{"compound": "Pb3MgSnTe5", "space_group": "R3m", "method": "B3LYP", "remark": "doubtful: this method may have relaxed the cell to another structure than the given one", "theoretical smallest direct gap [eV]": 2.176}
{"compound": "ringwoodite (magnesium orthosilicate)", "expt.": "Mg2SiO4 (forsterite, Pnma): band gap 8.8 eV", "method": "PBE0-1/3", "theoretical smallest direct gap [eV]": 8.651}
{"compound": "YAlN2", "space_group": "C2/m", "method": "M05-2X", "theoretical smallest direct gap [eV]": 5.573}
{"compound": "PbMg3TeSSe2", "space_group": "Cm", "method": "HSEsol", "theoretical smallest direct gap [eV]": 2.838}
{"compound": "ZnSbSe2S", "space_group": "P-1", "method": "DD-RSH-CAM", "theoretical smallest direct gap [eV]": 1.295}
{"compound": "TlAuI2", "space_group": "C2/m", "system": "+1% uniaxial strain along [001]", "method": "DFT-LDA", "theoretical smallest direct gap [eV]": 1.985}
{"compound": "Ca2LaBiO6", "space_group": "C2/m", "system": "lattice fixed to that of Ca2LaNbO6", "method": "DFT (PBEsol)", "theoretical smallest direct gap [eV]": 2.112}
{"compound": "cadmium gallium selenide (CdGa2Se4)", "space_group": "P-42m", "system": "lattice fixed to that of MgGa2Se4", "expt.": "unstrained CdGa2Se4 (thiogallate, I-4): smallest direct gap 2.32 eV (300 K, allowed transition, optical)", "method": "PBEsol+SOC", "theoretical smallest direct gap [eV]": 1.017}
{"compound": "double perovskite MgLa2GeO6", "system": "at a pressure of 20 GPa", "method": "PBE0", "theoretical smallest direct gap [eV]": 6.820}
{"compound": "SrCa4CdSe6", "space_group": "C2/m", "system": "biaxially strained by -2.4% in the (010) plane", "method": "mBEEF", "theoretical smallest direct gap [eV]": 2.649}
{"compound": "B2PAs", "space_group": "I-42d", "system": "uniaxial strain ∥ [110]: -4.5%", "method": "HSE06 hybrid DFT", "theoretical smallest direct gap [eV]": 1.494}
{"compound": "LaInSe3", "space_group": "Pnma", "method": "DD-RSH-CAM", "theoretical smallest direct gap [eV]": 1.806}
{"compound": "ordered Mg0.25Zn0.75O", "space_group": "I-42m", "system": "uniaxial strain ∥ [100]: +0.5%", "expt.": "Mg0.25Zn0.75O (alloy, P63mc): band gap 3.83 eV (film, optical absorption)", "method": "GW (G₀W₀@HSE06)", "theoretical smallest direct gap [eV]": 3.802}
{"compound": "Cu2InAlOSe3", "space_group": "P1", "method": "GW (G₀W₀@HSE06)", "theoretical smallest direct gap [eV]": 0.896}
{"compound": "GaSeI", "space_group": "P21/m", "method": "HSE06+D3", "theoretical smallest direct gap [eV]": 1.890}
{"compound": "Mg3GeSe4", "space_group": "I-42m", "method": "DD-r2SCANH", "theoretical smallest direct gap [eV]": 3.030}
{"compound": "Sn4S7Se", "space_group": "Cm", "method": "HSE06+D3(BJ)", "theoretical smallest direct gap [eV]": 1.827}
{"compound": "K3F2Br", "space_group": "Immm", "system": "+4.5% uniaxial strain along [100], other dimensions held", "method": "DD-r2SCANH", "theoretical smallest direct gap [eV]": 8.354}
{"compound": "3C-silicon carbide", "space_group": "F-43m", "system": "shear strain of +2.25% between the [110] and [001] directions", "expt.": "unstrained SiC (cubic, F-43m): smallest direct gap 6.0 eV (300 K)", "method": "r2SCAN meta-GGA", "theoretical smallest direct gap [eV]": 4.901}
{"compound": "ordered AlAs0.75Sb0.25", "space_group": "P3m1", "method": "rSCAN", "theoretical smallest direct gap [eV]": 1.034}
{"compound": "Ca2NI", "space_group": "P63/mmc", "system": "+3% biaxial strain in the (10-10) plane", "method": "B3LYP", "theoretical smallest direct gap [eV]": 3.634}
{"compound": "Be3Mg5S6Se2", "space_group": "P3m1", "method": "M06-SX", "theoretical smallest direct gap [eV]": 3.861, "hole mass (harmonic mean over directions) [m_e]": 0.584}
{"compound": "ordered AlAs0.2Sb0.8", "space_group": "R3m", "system": "uniaxial strain ∥ [1-100]: +2%", "method": "rMGGAC", "theoretical smallest direct gap [eV]": 1.367}
{"compound": "Ga2AlBSb4", "space_group": "I-42m", "method": "HSE06 hybrid DFT", "theoretical smallest direct gap [eV]": 1.278}